Computed values

Compound; Symmetry; Case; Method; Remark; Result; experimental value
PtS6TiV; #8; -; rev-vdW-DF2; -; ΔE_f -0.94 eV atom⁻¹; -
AgAuO4Sr2; #12; -; HSE06; -; theoretical minimum direct band gap 3.058 eV; -
STe2Zn3; #21; biaxially strained by -1.5% in the (001) plane; HSE06; -; "maximum first-shell S–neighbour separation r_max 2.448 Å; strain along the (001) plane normal 1.239 %"; -
ordered LaAs0.8Sb0.2; #71; -; PBEsol; -; electronic density of states near the Fermi level (within about 0.2 eV) 0.140 states/eV per atom; -
HfNbPb2Se6; #123; -; r²SCAN; -; "589 nm reflectivity 44.87 %; real part of the complex refractive index at 589 nm 3.171; imaginary refractive index (589 nm) 2.368; real part of the complex refractive index at 193 nm 1.143; imaginary refractive index (193 nm) 1.395"; -
PtSeTe; #164; -; HSE06+D3(BJ); -; ΔE_f -0.45 eV atom⁻¹; -
Au3Ca2Cd2Pd; #156; at the lattice parameters of Ca2PdAu3In2; HSEsol+SOC; -; theoretical E_gap 0.00 eV; -
MnPS3; #12; -; r2SCAN+rVV10; -; "unit-cell parameter a 6.024 Å; b-axis length 10.44 Å; cell length c 6.767 Å; density ρ 2.972 g/cm^3; average nearest-neighbour interatomic distance 2.139 Å; β angle of the conventional unit cell 107.0 degrees"; a = 6.077, b = 10.524, c = 6.796 Å (on the paper's own axes)
K2NbO6Ta; #8; [001] axis strained uniaxially by +1%; PBEsol; -; "lowest optical phonon frequency at Γ (imaginary shown as negative) 77.71 1/cm; average high-frequency dielectric constant 5.449; isotropically averaged refractive index n(λ → ∞) 2.334"; KTa0.5Nb0.5O3 (alloy): refractive index = 2.275 (film, at 488 nm)
HfO6SrTe; #149; -; LDA; -; effective mass of electrons 0.51 m0; -
Ge2PdPt; #31; biaxially strained by -0.75% in the (001) plane; rev-vdW-DF2; -; electronic density of states near the Fermi level (within about 0.2 eV) 0.278 states/eV per atom; -
Mg4S7SeZn4; #156; biaxially strained by -3% in the (10-10) plane; HSE06; -; theoretical E_gap 3.10 eV; -
BaSrCdP2; Cmc21; -; LDA; -; m_h* (harmonic average over directions) 0.304 m0; -
TiMnIrCu; P42/mmc; -; PBEsol; -; "polycrystalline transverse sound velocity 2.794 km s⁻¹; Debye temperature derived from elastic moduli 394.3 K"; -
Fe6NiPt; #225; -; BEEF-vdW; -; magnetic moment 2.07 μB/atom; -
Cl2Li5N; #71; -; HSE06; -; atomic volume 15.3 Å3/atom; -
double perovskite Ca3O6W; -; [100] axis strained uniaxially by +2.4%; r²SCAN; -; effective mass of electrons 1.15 m0; -
Pt5PdCo6; Immm; +0.8% biaxial strain in the (001) plane; r²SCAN; -; "electronic density of states near the Fermi level (within about 0.4 eV) 0.831 states/eV per atom; near-E_F spin polarization -62.89 %; maximum local spin moment 2.192 Bohr magnetons; average in-plane stress (σ_xx + σ_yy)/2 (tensile > 0) 1.131 GPa"; -
Bi2GeTe4; #166; -; r2SCAN+rVV10; -; m_h* (harmonic average over directions) 0.162 m0; -
FeRhTlZr; #216; -; HSE06; doubtful; theoretical E_gap 0.32 eV; -
AlCuF6; #143; -; optPBE-vdW; -; "electronic density of states near the Fermi level (within about 0.4 eV) 0.201 states/eV per atom; near-E_F spin polarization -6.18 %; maximum local spin moment 1.119 Bohr magnetons"; -
WY2; #139; P = 8 GPa; PBEsol; -; atomic volume 22.1 Å3/atom; -
Cl4CoCu2; #121; -; MACE-MPA-0 (machine-learned potential); -; bulk modulus K 18 GPa; -
CrN5Ti2Zr2; #8; collinear up-up-down state; r2SCAN-L; -; magnetic moment 0.07 μB/atom; -
B4Fe2Mo; #71; biaxially strained by -2% in the (001) plane; r²SCAN; -; atomic volume 8.0 Å3/atom; unstrained B4Fe2Mo (Immm): volume = 8.47 Å³/atom (diffraction)
Ba3Ga2Ge2; #71; -; HISS; -; "electronic density of states near the Fermi level (within about 0.2 eV) 0.263 states/eV per atom; arithmetic mean of the Voigt and Reuss shear moduli 26.41 GPa; isotropic Young's modulus in the Voigt–Reuss–Hill (VRH) scheme 64.25 GPa; Poisson's ratio (Voigt–Reuss–Hill average) 0.216; isotropic aggregate V_P 3.706 km s⁻¹; polycrystalline transverse sound velocity 2.230 km s⁻¹"; -
Co2CuSc4; #166; -; PBEsol; -; electronic density of states near the Fermi level (within about 0.2 eV) 0.715 states/eV per atom; -
AuNi3Sn3; #8; -; PET-OMat-S (machine-learned potential); without LO-TO splitting; highest optical phonon frequency at Γ 226 1/cm; -
Ag2KPSe4; #23; -; MGGAC; -; theoretical minimum direct band gap 0.983 eV; -
Pb4Sn2S3Se3; Cm; -; HSE06; -; theoretical E_gap 0.60 eV; -
Te4Ti3; #166; -; r2SCAN+rVV10; -; atomic volume 25.9 Å3/atom; -
Ruddlesden–Popper O7Ru2Sr3; #139; +5.4% shear deformation between [110] and [001]; PBEsol+DMFT; -; "highest long-lived on-site d-electron moment in the paramagnetic (PM) phase 1.210 Bohr magnetons; maximum instantaneous local moment of a d shell 1.839 Bohr magnetons; quasiparticle mass enhancement 1/Z 2.636"; -